Computed values

Experimentally, PtGe (Pnma) has a = 5.75, b = 3.72, c = 6.11 Å (powder, X-ray diffraction, on the paper's own axes).
Task: estimate the DFT (PBE) result for MnP-type PtGe (space group Pnma).
Answer: lattice constant a 5.828 Å, lattice constant b 3.744 Å, lattice constant c 6.184 Å, density 13.18 g/cm³, mean distance to the nearest neighbour 2.511 Å and shortest distance between two atoms 2.511 Å

Q: What does DFT (PBEsol) give for InAlCTe (space group R3m)?
A: The volume is 22.0 Å³ per atom.

Task: estimate the PBE+D3(BJ) result for BiSbSeTe2 (space group R3m, #160).
Answer: energy of formation -0.24 eV per atom

As measured, FeCu (alloy, Fm-3m) has a formation enthalpy of 25.99 kJ/mol, or 0.1347 eV/atom (DSC heat of decomposition into Fe and Cu).
Q: What does DFT (PBEsol) give for FeCu (space group P4/mmm, #123)?
A: The energy of formation is 0.17 eV per atom.

Task: estimate the DFT (PBEsol) result for a neutral nickel-on-indium antisite defect in La2Ni2In (space group P4/mbm, #127) (30-atom supercell).
Answer: density of states within about 0.4 eV of the Fermi level 0.711 states/eV per atom

Task: estimate the WC result for the (010) surface of HfTiO4 (space group P21/m) (7.3 Å film) (remark: doubtful: it includes the strain energy of another functional's geometry).
Answer: surface energy 0.72 J/m²

Q: What does PET-MAD-S 1.6 (machine-learned potential) give for zinc-blende SiGe (space group F-43m, #216)?
A: The highest zone-centre vibration of the computed cell is 410.1 cm⁻¹ and the energy of mixing from Ge and Si in the Fd-3m structure is 9.044 meV/atom.

Task: estimate the EAM (force field) result for a PdNi(11-20) slab (space group P-6m2, #187) (d_slab = 8.0 Å).
Answer: surface energy 1.73 J/m²